Calculated properties

| compound | symmetry | system | method | remark | calculated band-gap energy [eV] | experimental value |
|---|---|---|---|---|---|---|
| ordered CsBa0.5Sr0.5F3 | Fm-3m | - | AM05 | - | 5.89 | - |
| wolframite-type MgMoO4 | - | - | HISS | - | 4.63 | MgMoO4 (C2/m): band gap = 4.97 eV (single crystal, optical absorption edge) |
| CuV2O4 | Fd-3m | - | TASK | not the ground state | 0.00 | - |
| Ba4N2HBr | R-3m | -0.75% biaxial strain in the (0001) plane | r2SCANh+SOC | - | 1.93 | - |
| MgCd2S3 | I-4m2 | ε = +1.5% along [001], all other strain components zero | vdW-DF-C09 | - | 1.75 | - |
| Au2CrO2 | P-3m1 | (0001) plane strained biaxially by +0.5% | HSE | - | 0.00 | - |
| Ca4CdAs | P4/mmm | - | BEEF-vdW | - | 0.00 | - |
| Zr2TiNbN4 | P3m1 | - | PBEsol+DMFT | - | 0.00 | - |
| Ar | Pm-3n | at 3 GPa | GLLB-SC | - | 14.14 | Ar (solid, Fm-3m) at ambient pressure: band gap = 14.17 eV (exciton absorption spectrum) |
| Gd2AsO2 | I4/mmm | - | HSE | - | 0.00 | - |
| Li2InAlSe4 | I-42m | - | r2SCAN50 | - | 5.13 | - |
| Sc4Co | I4/m | (100) plane strained biaxially by +1% | r2SCAN+rVV10 | - | 0.00 | - |
| Zr4AsC2S | P-6m2 | - | HSE | - | 0.00 | - |
| Pb3Cd2S5 | R-3m | - | r²SCAN | - | 1.24 | - |
| ordered AlZr0.5Ti0.5 | P4mm | - | PBEsol+DMFT | - | 0.00 | - |
| ordered Zr0.5Ti0.5TaMo3 | Amm2 | - | r²SCAN | - | 0.00 | - |
| β-TeO3 | - | (0001) plane strained biaxially by +2.4% | LAK | - | 1.93 | unstrained TeO3 (VF3-type rhombohedral (phase I, beta-TeO3), R-3c): band gap = 3.25 eV (powder) |
| Pb3SnS4 | R-3m | - | PBEsol0+SOC | doubtful: the k-mesh, or the interpolation on it, may be too coarse | 0.25 | - |
| SrCaMgAsP | Cmc21 | - | HSE | - | 1.65 | - |
| Tl2PbI4 | C2/m | - | evGW@r2SCAN | - | 3.34 | - |
| ordered Mg0.5Zn0.5TlF3 | Fm-3m | - | mBJ | - | 5.25 | - |
| CuPt-ordered Ga0.5Al0.5As | - | (0001) plane strained biaxially by +1.5% | evGW0@r2SCAN | - | 1.63 | - |
| Zr4CuGaC2 | P-6m2 | constrained to the Ti4CuGaC2 lattice | HSE | - | 0.00 | - |
| Hf3TaCN3 | Pmm2 | - | GGA-PBEsol | - | 0.00 | - |